Simulation summary

As measured, PdTe (P63/mmc) has a volume of 21.17 Å³/atom (diffraction).
Q: What does r2SCAN give for PdTe in No. 131?
A: The volume is 27.3 Å³ per atom.

Q: What does r2SCAN give for HfMnSi in Pnma?
A: The volume is 15.6 Å³ per atom.

Experimentally, PbF2 (Fm-3m) has a volume of 18.02 Å³/atom (diffraction).
Task: estimate the r2SCAN result for PbF2 in No. 189.
Answer: volume 15.5 Å³ per atom

Task: estimate the r²SCAN+rVV10 result for AlGaTeS in No. 160.
Answer: volume 25.9 Å³ per atom

Experimentally, ZrS (P4/nmm) has a volume of 19.88 Å³/atom (diffraction).
Task: estimate the r²SCAN+rVV10 result for rocksalt ZrS in No. 225.
Answer: volume 17.7 Å³ per atom

Q: What does r2SCAN give for AlCo2W3 in No. 123?
A: The volume is 13.6 Å³ per atom.

Task: estimate the r2SCAN result for SnMn3N in No. 63.
Answer: volume 14.6 Å³ per atom

Task: estimate the r2SCAN result for Zn2Mn2C in No. 164.
Answer: volume 12.0 Å³ per atom

Task: estimate the r2SCAN result for MoGaO2 in No. 11.
Answer: volume 11.8 Å³ per atom

Task: estimate the r2SCAN result for ZnHfSr2 in No. 123.
Answer: volume 38.6 Å³ per atom

Q: What does PBEsol give for CoYGe in No. 62?
A: The volume is 16.8 Å³ per atom.

Q: What does r²SCAN+rVV10 give for AlCu5O3S in No. 1?
A: The volume is 12.1 Å³ per atom.

Task: estimate the r2SCAN result for CdLi2Ge in No. 216.
Answer: volume 16.7 Å³ per atom

Q: What does r2SCAN give for Na2Rh2Cd2B in I4/mmm?
A: The volume is 19.6 Å³ per atom.

Task: estimate the r2SCAN result for ScZrAsTe3 in Pmmm.
Answer: volume 25.8 Å³ per atom

Q: What does r²SCAN+U give for CrGaO3 in No. 12?
A: The volume is 10.6 Å³ per atom.

Task: estimate the r2SCAN result for RbSiNH4F14 in No. 82.
Answer: volume 12.4 Å³ per atom

In experiments on FeNaO2 (Pna21), the volume is 13.60 Å³/atom (diffraction).
Q: What does r²SCAN+U+rVV10 give for O3-type FeNaO2?
A: The volume is 10.5 Å³ per atom.

Task: estimate the r2SCAN result for Mo4Ir5Ge in P1.
Answer: volume 14.8 Å³ per atom

Q: What does r2SCAN give for Zn2Ca3O5 in No. 11?
A: The volume is 13.3 Å³ per atom.

Q: What does r2SCAN give for MnAl8B18 in R-3m?
A: The volume is 8.4 Å³ per atom.

Q: What does r2SCAN give for AlIn2 in No. 2?
A: The volume is 23.2 Å³ per atom.

Q: What does r2SCAN give for Co8Th3La in No. 115?
A: The volume is 18.7 Å³ per atom.

Task: estimate the r²SCAN+rVV10 result for V5La2Sb3 in No. 160.
Answer: volume 22.2 Å³ per atom

Task: estimate the r²SCAN+rVV10 result for La2PNSe4 in P21.
Answer: volume 23.4 Å³ per atom

Task: estimate the HSE06 result for NiSiB2O6 in No. 148.
Answer: volume 8.1 Å³ per atom

When Y2O3 (Ia-3) is measured, the volume is 14.87 Å³/atom (diffraction).
Task: estimate the r²SCANh result for cubic Y2O3 in No. 206.
Answer: volume 14.9 Å³ per atom

Q: What does r2SCAN give for Al3MnN4 in No. 156?
A: The volume is 10.7 Å³ per atom.

Q: What does r2SCAN give for HfFeMnN3 in No. 160?
A: The volume is 11.7 Å³ per atom.

Task: estimate the r²SCAN+rVV10 result for Al2CoSe4 in No. 82.
Answer: volume 23.5 Å³ per atom

Q: What does r²SCAN+rVV10 give for Ga2Sn2O3 in P2/m?
A: The volume is 15.8 Å³ per atom.

Task: estimate the r2SCAN result for WSc2N4 in No. 74.
Answer: volume 12.4 Å³ per atom